DFT results

mullite-type Bi2Al4O9; r2SCAN0; volume 11.7 Å³/atom; vs experiment: volume = 11.90 Å³/atom (diffraction)
Ca3Mg4Sn4 (space group Immm); Meep, on r2SCAN+rVV10; wire-grid extinction ratio at 193 nm 7.7 dB; wire-grid transmittance at 193 nm 26 %